fluorite-type CoSi2 (No. 225)
functional: r2SCAN meta-GGA
ΔVZP/V_static: 0.64 % of volume
V(300 K): 12.64 Å³/atom
theoretical density at a temperature of 300 K: 5.04 g/cm3
static bulk modulus B0: 197 GPa
bulk modulus (0 K): 192 GPa
bulk modulus (300 K): 189 GPa
measured: volume 12.87 Å³/atom (diffraction), density 4.92 g/cm³ (CaF2 type); CoSi2 (Fm-3m): bulk modulus 158 GPa (298 K, 660 A film on Si(100), from fitted C11 and C12, Brillouin scattering)